Computed values

| Compound | Space group | Case | Functional | Remark | Result | experiment |
|---|---|---|---|---|---|---|
| NaSc2NbO6 | P4mm | - | SevenNet-l3i5 (machine-learned potential) | without LO-TO splitting | highest zone-center phonon 806 cm⁻¹ | - |
| PbZnSe2 | P3m1 | - | rev-vdW-DF2 | - | formation energy -0.5 eV per atom | - |
| Ti3MoS2Se6 | P3m1 | on the lattice of W3MoS2Se6 | rev-vdW-DF2 | - | mean distance to the nearest neighbour 2.490 Å; mean distance from the Ti site to its 6 nearest neighbours 2.509 Å | - |
| InTaO4 | Cmmm | - | DFT-PBEsol | - | hole mass (harmonic mean over directions) 1.912 m_e | - |
| BaSrHf2O6 | Pmm2 | ε_biax = +2% in the (100) plane | DFT-PBE | doubtful | shortest distance from Sr to its first shell of neighbours 2.777 Å; longest distance from Sr to its first shell of neighbours 3.180 Å | - |
| GeCO4 | F-43m | - | DFT-PBE | - | volume 15 Å³ per atom | - |
| Hg2SSe | P3m1 | +1% uniaxial strain along [0001] | PBE0 | - | calculated smallest direct gap 0.517 eV | - |
| PbSrTi2O6 | Amm2 | - | DFT-PBEsol | - | density 6.688 g/cm³; mean distance to the nearest neighbour 2.021 Å; lattice constant a 7.796 Å; lattice constant b 5.544 Å; lattice constant c 5.590 Å; mean distance from the Pb site to its 12 nearest neighbours 2.807 Å | - |
| InAlO3 | C2/m | - | SevenNet-0+D3(BJ) (machine-learned potential) | - | volume 11 Å³ per atom | - |
| Bi6Te5Se | P3m1 | - | DFT (LDA) | - | volume 32 Å³ per atom | - |
| HfSn2O6 | I4/mmm | - | MACE-MPA-0+D3(BJ) (machine-learned potential) | - | formation energy -2.4 eV per atom | - |
| wurtzite ZnTe | P63mc | - | DFT-PBEsol | - | volume 28 Å³ per atom | volume 27.59 Å³/atom (diffraction) |
| MgAg2SiTe4 | Fmm2 | - | DFT-PBEsol | - | volume 30 Å³ per atom | - |
| Zr2V2WMo | C2/m | - | DFT-r2SCAN | - | density of states within about 0.2 eV of the Fermi level 1.095 states/eV per atom | - |
| PbTe | Cmcm | - | DFT-r2SCAN | - | calculated smallest direct gap 1.261 eV | PbTe (rocksalt, Fm-3m): smallest direct gap 0.32 eV (300 K) |
| La2V2O7 | I4_1/a | - | PBE+U | - | volume 13 Å³ per atom | - |
| Ga4SbAs3 | P-43m | - | PBEsol+D3(BJ) | - | volume 23 Å³ per atom | - |
| MoSSe | P-6m2 | ε_biax = +1% in the (0001) plane | GLLB-SC | - | electron effective mass 0.62 electron masses | - |
| KF | Fm-3m | - | revPBE+D3(BJ) | - | volume 19 Å³ per atom | volume 19.11 Å³/atom (diffraction) |
| Al3S4 | Fd-3m | - | DFT-PBEsol | - | bulk modulus 89 GPa | - |
| Janus SnSSe | P3m1 | - | PBE+D3(BJ) | - | volume 24 Å³ per atom | - |
| InBSb2 | P-4m2 | ε_biax = +2% in the (100) plane | DFT-PBEsol | - | lattice constant c 6.297 Å; density 5.922 g/cm³; mean distance to the nearest neighbour 2.473 Å; shortest distance from In to its first shell of neighbours 2.782 Å; longest distance from In to its first shell of neighbours 2.788 Å; strain normal to the (100) plane -2.094 % | - |
| corderoite (Hg3S2Cl2) | I213 | at 1 GPa | DFT-r2SCAN | - | volume 26 Å³ per atom | Hg3S2Cl2 (I213) at ambient pressure: volume 25.60 Å³/atom (diffraction) |
| Sb2Te3 | C2/c | 2 GPa | DFT (LDA) | doubtful | density of states within about 0.2 eV of the Fermi level 0.393 states/eV per atom | - |
| ScCoTe | P4/nmm | - | DFT-PBEsol | - | volume 20 Å³ per atom | - |
| WNb2 | Fmmm | on the lattice of WMo2 | DFT-PBEsol | - | mean distance to the nearest neighbour 2.695 Å; mean distance from the Nb site to its 8 nearest neighbours 2.726 Å | - |
| Ge4SSeTe2 | Pm | - | rSCAN | - | calculated band gap 0.4 eV | - |
| Ag2TaNbO6 | R3 | +4.5% (0001) biaxial strain, out-of-plane dimension fixed | optB86b-vdW | doubtful | hole mass (harmonic mean over directions) 2.939 m_e | - |
| In4Ga3As3Sb4 | Cm | - | DFT-r2SCAN | - | formation energy -0.3 eV per atom | - |
| Hf3Nb3Si2 | R32 | - | DFT-PBEsol | - | volume 18 Å³ per atom | - |
| GeBr4 | P21/c | +4.5% biaxial strain in the (001) plane, other dimensions held | r2SCAN+D3(BJ) | - | calculated band gap 3.4 eV | - |
| ZrTaN2 | P-6m2 | - | DFT (LDA) | - | density of states within about 0.2 eV of the Fermi level 0.352 states/eV per atom; mean Fermi velocity 4.617 10⁵ m/s | - |